Computed values

Crystal, Symmetry, System, experiment, Method, Remark, Result
ZnCd4S4Te, "Imm2, no. 44", "neutral S vacancy (V_S) (site 3 of 4), 30-atom simulation cell", -, HSE06, -, calculated widest band gap in the vicinity of the Fermi level 1.626 eV; calculated ε(lowest unoccupied) − ε(highest occupied) 1.626 eV
thortveitite-type indium pyrosilicate, -, "Co at the Si position (Co_Si), substituted fraction x = 1/8", -, PBEsol, doubtful, calculated widest band gap in the vicinity of the Fermi level 0.769 eV
InGa2AlSb4, I-42m, "B substituting for Al, 1 in 5", -, HSE06, -, calculated widest band gap in the vicinity of the Fermi level 0.885 eV; calculated ε(lowest unoccupied) − ε(highest occupied) 0.885 eV
Ti3GeO8, "P2, no. 3", "neutral Ge-on-Ti antisite (Ge_Ti) (site 1 of 3), 24-atom simulation cell", -, HSEsol, -, calculated widest band gap in the vicinity of the Fermi level 3.871 eV; calculated ε(lowest unoccupied) − ε(highest occupied) 3.871 eV
Al2SnO4, "Ama2, no. 40", "neutral Sn vacancy (V_Sn), 42-atom simulation cell", -, DD-PBE0, doubtful, calculated widest band gap in the vicinity of the Fermi level 2.994 eV
Ca2SeTe, P4/mmm, "As substituting for Se, 10% As", -, PBEsol, -, calculated widest band gap in the vicinity of the Fermi level 1.324 eV; calculated ε(lowest unoccupied) − ε(highest occupied) 0.000 eV
SnGeSiO6, "P312, no. 149", -, -, PBEsol, -, calculated widest band gap in the vicinity of the Fermi level 2.139 eV; calculated ε(lowest unoccupied) − ε(highest occupied) 2.139 eV
chalcopyrite ZnSiP2, I-42d, -, band gap = 2.07 eV (experimental pseudodirect gap quoted from Landolt-Börnstein), optB86b-vdW, -, calculated widest band gap in the vicinity of the Fermi level 1.303 eV; calculated ε(lowest unoccupied) − ε(highest occupied) 1.303 eV
scheelite-type lutetium vanadate, -, "Dy at the Lu position (Dy_Lu), x_Dy = 12.5%", undoped LuVO4 (I41/amd): band gap = 3.76 eV (optical absorption), HSE06, doubtful, calculated widest band gap in the vicinity of the Fermi level 4.349 eV
SnPtS3Se, Cm, -, -, HSE06+D3(BJ), -, calculated widest band gap in the vicinity of the Fermi level 1.298 eV; calculated ε(lowest unoccupied) − ε(highest occupied) 1.298 eV
Ga5In3Se4S4, "P3m1, no. 156", "Te at the Se position (Te_Se) (site 2 of 4), substituted fraction x = 1/12", -, rVV10, -, calculated widest band gap in the vicinity of the Fermi level 0.218 eV; calculated ε(lowest unoccupied) − ε(highest occupied) 0.218 eV
AlLiK2H6, "Fm-3m, no. 225", "neutral H vacancy (V_H), 40-atom simulation cell", -, rSCAN, -, calculated widest band gap in the vicinity of the Fermi level 1.693 eV; calculated ε(lowest unoccupied) − ε(highest occupied) 0.752 eV